WC run on DyCoSi (space group P4/nmm, #129) finished: computed band gap = 0.00 eV
MS-PBEl run on HfNbGaC (space group P-3m1, #164) finished: computed band gap = 0.00 eV
LDA run on BeCd3Te4 (space group I-42m) finished: computed band gap = 1.22 eV
HSE06 run on NbTiMo2 (space group Imm2), on the lattice of NbWMo2 finished: computed band gap = 0.00 eV
HSE06 run on MgTiSe3 (space group R-3, #148), on the lattice of MgSiSe3 finished: computed band gap = 1.06 eV
DD-RSH-CAM run on Zn5SSe4 (space group R3m) finished: computed band gap = 3.01 eV [measured: ZnS0.2Se0.8 (P63mc): band gap 2.84 eV (nanostructure, UV-vis absorption edge)]
PBEsol run on La2AgNiSb2 (space group P-6m2) finished: computed band gap = 0.00 eV
Hartree-Fock run on Ba2BN2Br (space group R-3m, #166), on the lattice of Ba2BN2Cl finished: computed band gap = 9.53 eV
HSEsol run on NaNO2 (space group Amm2, #38) finished: computed band gap = 3.21 eV [measured: NaNO2 (Imm2): optical gap 3.22 eV (77 K, optical absorption onset)]
r²SCAN+rVV10 run on RuNiAgAl2 (space group I4mm), +0.75% biaxial strain in the (001) plane finished: computed band gap = 0.00 eV
GW (G0W0 from HSE06) run on MgZn5Te6 (space group P3m1) finished: computed band gap = 2.75 eV
HSE06 run on CsZnSb (space group P63/mmc, #194) finished: computed band gap = 1.15 eV
HSE06 run on Au3BiTe4 (space group C2/m, #12), on the lattice of Ag3BiTe4 finished: computed band gap = 0.00 eV
HSE06 run on YInSe2 (space group R3m) finished: computed band gap = 1.13 eV
DD-RSH-CAM run on IrAsSe (space group P213, #198) finished: computed band gap = 1.93 eV
HSE06 run on Be4Te3O (space group P-43m, #215) finished: computed band gap = 0.58 eV
OFR2 run on BeTe (space group Cmc21, #36) finished: computed band gap = 2.36 eV [measured: BeTe (F-43m): band gap 2.8 eV]
r²SCAN run on SbAsN6 (space group R3), +1% uniaxial strain along [11-20] finished: computed band gap = 1.02 eV
r²SCAN0 run on PdPtSn2S8 (space group P-1), +3.6% biaxial strain in the (100) plane, other dimensions held finished: computed band gap = 1.76 eV
MS-PBEl run on K2TlAsI6 (space group R3) finished: computed band gap = 1.64 eV
evGW@r²SCAN run on ScAlN2 (space group P-3m1, #164) finished: computed band gap = 1.63 eV
HSE12 run on LaCo2Ge2 (space group I4/mmm, #139) finished: computed band gap = 0.00 eV
DD-r²SCANH run on TeAsF (space group P3m1) finished: computed band gap = 2.05 eV
LDA run on InAl5As3Sb3 (space group P3m1, #156), -1.5% biaxial strain in the (11-20) plane finished: computed band gap = 0.25 eV
B1WC run on CdPbSSe (space group P-6m2), on the lattice of MgPbSSe finished: computed band gap = 1.15 eV
HSE06 run on Mg3GeS4 (space group I-42m) finished: computed band gap = 1.97 eV
DD-PBE0 run on ZnGaNO (space group Pca21, #29) finished: computed band gap = 3.01 eV
LDA run on Hf2GeN4 (space group I-42d, #122), +2.4% uniaxial strain along [001] finished: computed band gap = 1.51 eV
DD-RSH-CAM run on ZnInAlS4 (space group I-4), -1.5% biaxial strain in the (100) plane finished: computed band gap = 3.88 eV
SCAN0 run on Mg2GeO4 (space group Imma, #74), at 12 GPa finished: computed band gap = 6.29 eV [measured: Mg2GeO4 (spinel, Fd-3m): optical gap 5.1 eV (film, spectroscopic ellipsometry)]
GW (G0W0 from r²SCAN) run on NaZnSO4F (space group C2/c, #15) finished: computed band gap = 7.85 eV
PBEsol run on SiGeC3 (space group Cm, #8) finished: computed band gap = 0.44 eV